First-principles data

Ga2 N1 P1 in P3m1, no. 156 (ε_biax = +1.2% in the (10-10) plane) was studied in GGA-PBEsol, where its average volume per atom equals 15.8 Å3/atom.

Ag1 Ru1 Si2 Yb1 in F222, no. 22 was studied in GGA-PBEsol, where its DOS within ~0.4 eV of EF equals 2.240 states/eV per atom, its highest zone-center phonon frequency of the computed cell equals 439.4 cm^-1 and its energy of mixing ΔE_mix (reference states: YbRu2Si2 and YbAg2Si2, both in space group I4/mmm) equals 98.66 meV atom⁻¹.

In1 Ni2 Sb1 in P-6m2, no. 187 was studied in HSE, where its DOS within ~0.2 eV of EF equals 0.389 states/eV per atom and its average band velocity magnitude at EF equals 8.665 10⁵ m/s.

Within PBEsol+DMFT, β-CoGa is found to have a maximum dynamically screened moment of a d shell in the paramagnetic state of 0.207 Bohr magnetons, a largest equal-time local magnetic moment of any d shell of 1.370 Bohr magnetons and a mass enhancement m*/m of 1.482.

Within DFT-LDA, tungsten tetrachloride oxide in I4, no. 79 (ε_biax = +0.5% in the (001) plane) is found to have an E_strain of 0.143 meV atom⁻¹ and an average in-plane stress (tensile positive) of 0.240 GPa.

Within rVV10, Nb3VS10 in Pm (remark: doubtful: the gap is so narrow that the bands may be inverted) is found to have a directionally averaged hole effective mass (harmonic mean) of 0.323 m_e.

Within GGA-PBEsol, Ga3Al3B2As8 in R3m is found to have a bulk modulus B0 of 79 GPa.

Within GGA-PBEsol, SrHOI in P63mc (-3% biaxial strain in the (0001) plane) is found to have an E_strain of 10.45 meV atom⁻¹ and an average in-plane stress (tensile positive) of -2.666 GPa.

Ga6 Sc1 Zr2 in P6/mmm, no. 191 was studied in HSE (remark: doubtful: it includes the strain energy of another functional's geometry), where its E_form equals -0.57 eV per atom.

Rb2PdF3Cl in Amm2 was studied in SevenNet-l3i5 (machine-learned potential), where its frequency of the lowest Γ-point optical mode (negative values denote imaginary frequencies) equals 54.56 cm^-1.

Measurements on MnPd (CuAuI type, P4/mmm) find an ordered moment of 4.4 μB (for Mn, 298 K, neutron diffraction). L10 MnPd in P4/mmm was studied in HSE, where its DOS within ~0.4 eV of EF equals 0.240 states/eV per atom and its largest on-site spin moment equals 4.517 Bohr magnetons.

Ga2 In1 Sn1 in Fm-3m, no. 225 was studied in PET-OMAD-S (machine-learned potential), where its frequency of the lowest Γ-point optical mode (negative values denote imaginary frequencies) equals 77.82 cm^-1.

Ge1 Mg1 Pd1 Pt1 in Pmmm, no. 47 was studied in mBEEF, where its E_form equals -0.68 eV per atom.

ordered Mg0.25Zn0.75S0.5Se0.5 in R-3m, no. 166 (keeping the MgCd3S2Se2 lattice) was studied in MACE-MPA-0 (machine-learned potential), where its frequency of the lowest Γ-point optical mode (negative values denote imaginary frequencies) equals -102.8 cm^-1.

Measurements on LaVO4 (monazite, P21/c) find a highest zone-centre phonon of 881 cm⁻¹ (infrared). LaVO4 in I41/a was studied in GGA-PBEsol (remark: without LO-TO splitting), where its highest Γ-point phonon frequency equals 835 cm^-1.

As1 K2 Li1 in R3m, no. 160 was studied in PET-MAD-S 1.6 (machine-learned potential), where its E_form equals -0.53 eV per atom.

Within PET-MAD-S 1.6 (machine-learned potential), Ag5 Cu1 Hf6 in Cmm2, no. 35 is found to have a polycrystalline shear wave velocity of 2.006 km s⁻¹ and a Debye temperature (elastic) of 251.0 K.

ordered ZnS0.4Te0.6 in I-4m2, no. 119 was studied in DFT-LDA, where its average volume per atom equals 23.5 Å3/atom.

nickel trialuminide in Cmcm, no. 63 was studied in r2SCAN+SOC, where its DOS within ~0.2 eV of EF equals 0.274 states/eV per atom.

Ag1 Au1 Cu1 Ta1 Te4 in P222, no. 16 was studied in r²SCAN (remark: without LO-TO splitting), where its highest Γ-point phonon frequency equals 207 cm^-1.

AgCu2Ga in P-6m2 was studied in DFT-LDA, where its DOS within ~0.2 eV of EF equals 0.217 states/eV per atom and its average band velocity magnitude at EF equals 9.710 10⁵ m/s.

In the lab, GaP0.5As0.5 (alloy, F-43m) shows an electron mobility of 250 cm²/(V s) (single crystal, film, 1.5e+17 carriers per cm³, 300 K, epitaxial, n-type, Se, Te or Sn doped). CuPt-ordered GaP0.5As0.5 (ε_biax = -0.5% in the (0001) plane) was studied in PBEsol on HSE06 bands + SOC, where its mean mobility of electrons over crystal directions at 300 K equals 499.6 cm²/Vs, its average electron mobility in the strained plane at 300 K equals 468.7 cm²/Vs, its Tr(μh)/3 at T = 300 K equals 527.8 cm²/Vs and its average hole drift mobility in the plane of strain at 300 K equals 704.7 cm²/Vs.

Within GGA-PBEsol, Zr3Pt2RuZn3 in P-62m is found to have an elastic stiffness constant C33 of 158.4 GPa, an elastic stiffness constant C44 of 66.20 GPa, a Poisson's ratio νH in the Hill approximation of 0.359, a longitudinal acoustic velocity (polycrystalline average) of 4.605 km s⁻¹, a polycrystalline shear wave velocity of 2.159 km s⁻¹ and a Debye temperature (elastic) of 283.2 K.

Within revTPSS, zircon-type yttrium vanadate (remark: doubtful: it includes the strain energy of another functional's geometry) is found to have an E_form of -2.97 eV per atom.